{"compound": "NaTaS3", "space_group": "Cmcm", "method": "DFT (r2SCAN)", "volume [Å³ per atom]": 19.5}
{"compound": "RuSb2Te", "space_group": "P21/c", "method": "r²SCAN+rVV10", "volume [Å³ per atom]": 25.1}
{"compound": "Ca2C6P", "space_group": "P-3m1", "method": "r²SCAN+rVV10", "volume [Å³ per atom]": 13.6}
{"compound": "Cs2Cl3", "space_group": "P42/mnm", "method": "r²SCAN+rVV10", "volume [Å³ per atom]": 39.6}
{"compound": "Mg3Hg2In", "space_group": "Pmma", "method": "DFT (r2SCAN)", "volume [Å³ per atom]": 21.2}
{"compound": "Ac2HgCdGa6", "space_group": "P-4m2", "method": "DFT (PBEsol)", "volume [Å³ per atom]": 22.0}
{"compound": "delafossite CuInO2", "space_group": "R-3m", "method": "r²SCAN+rVV10", "volume [Å³ per atom]": 13.5, "experiment": "volume 13.60 Å³/atom (diffraction)"}
{"compound": "TaNbNF7", "space_group": "P21", "method": "r²SCAN+D4", "volume [Å³ per atom]": 14.9}